* Nb<sub>2</sub>RhCo (P4/mmm): r²SCAN-L (remark: doubtful) mean Fermi velocity 3.811 10⁵ m/s
* ordered In<sub>0.5</sub>Ga<sub>0.5</sub>N (Amm2): HSE calculated widest gap near the Fermi level 1.406 eV, calculated gap between filled and empty levels 1.406 eV; vs experiment: In0.5Ga0.5N (alloy, wurtzite, P63mc): band gap 1.75 eV (film, 295 K, optical absorption)